Calculated properties

1. La2NiPtSi2 in Pc: MACE-MPA-0 (machine-learned potential) bulk modulus K 81 GPa
2. AlLu in Pm-3m: SevenNet-l3i5 (machine-learned potential) bulk modulus K 68 GPa
3. Ga3InPt4Ge4 in P-43m: MACE-MPA-0 (machine-learned potential) bulk modulus K 98 GPa
4. In2MgGeO6 in R-3: SevenNet-l3i5 (machine-learned potential) bulk modulus K 127 GPa
5. Ga3In2N5 in I-4m2: DFT (PBEsol) bulk modulus K 164 GPa
6. AlGeO3 in P-31m: DFT (PBEsol) bulk modulus K 136 GPa
7. CoRuHfSc in F-43m: DFT (PBEsol) bulk modulus K 172 GPa
8. NbZrCGe in P-3m1: PET-MAD-S 1.6 (machine-learned potential) bulk modulus K 163 GPa
9. Mg5Be3S6Se2 in P3m1: DFT (PBEsol) bulk modulus K 64 GPa
10. InTi2TaB in P4/mmm: HSE06 hybrid DFT bulk modulus K 159 GPa
11. Cs6OTe2 in Fm-3m: DFT (PBEsol) bulk modulus K 13 GPa
12. Cu8Cr in I4/mmm: DFT (PBEsol) bulk modulus K 159 GPa
13. Zn4Ag4Ge in I4/mmm: DFT (PBEsol) bulk modulus K 103 GPa
14. Zn4BeS5 in R3m: PET-OMAD-S (machine-learned potential) bulk modulus K 79 GPa
15. PtRbO6I in P312: DFT (PBEsol) bulk modulus K 56 GPa
16. BaCsN3O6 in R3: HSE06 hybrid DFT bulk modulus K 14 GPa
17. Zn2Ba3P4 in C2/m: DFT (PBEsol) bulk modulus K 51 GPa
18. PbBaF4 in P4/mmm: DFT (PBEsol) bulk modulus K 69 GPa
19. PbMgSSe in P4/mmm: PET-MAD-S 1.6 (machine-learned potential) bulk modulus K 60 GPa
20. AuLiZn6Pt4 in I4/mmm: r2SCAN meta-GGA bulk modulus K 146 GPa
21. IrNiTa10 in P-1: PET-OMat-S (machine-learned potential) bulk modulus K 207 GPa
22. SrZnC2O6 in R-3: BLYP bulk modulus K 76 GPa
23. cubic perovskite BaSiO3: DFT (PBEsol) bulk modulus K 201 GPa
24. cubic SnO2 in Pa-3: r2SCAN meta-GGA bulk modulus K 230 GPa; vs experiment: bulk modulus = 252 GPa (powder, multi-anvil X-ray diffraction)
25. Hf2V3Co in R-3m: HSE06 hybrid DFT bulk modulus K 182 GPa
26. Al2Sc2Y3N7 in R-3m: PET-MAD-S 1.6 (machine-learned potential) bulk modulus K 179 GPa
27. Ga4TiHf3Sb4 in I4mm: PET-OMat-S (machine-learned potential) bulk modulus K 82 GPa
28. AgFr4Br3 in Cmmm: DFT (PBEsol) bulk modulus K 11 GPa
29. Cs2Ge2TeSeS4 in P1: DFT (PBEsol) bulk modulus K 10 GPa
30. SrSF6 in C2: PET-MAD-S 1.6+D3(BJ) (machine-learned potential) bulk modulus K 29 GPa
31. Ti3HfSi2 in P-3m1: DFT (PBEsol) bulk modulus K 149 GPa
32. Hg2Zn4SeTe5 in P3m1: DFT (PBEsol) bulk modulus K 48 GPa